r2SCAN predicts that hexagonal HfB2 (biaxial ε∥ = +0.75%, (10-10) plane) has a V/N of 10 Å^3/atom. When unstrained HfB2 (P6/mmm) is measured, the volume is 9.90 Å³/atom (diffraction).
PET-OMat-S (machine-learned potential) gives BaSr3Zn2 (P4mm, #99) a lowest zone-centre optic mode frequency (negative when imaginary) of 29.36 cm⁻¹.
HSE06 gives Al2Se5 (I4/m) a ΔHf of -0.6 eV per atom.
r2SCAN+D3(BJ) predicts that TlGaPBi (Cc, #9) has a V/N of 29 Å^3/atom.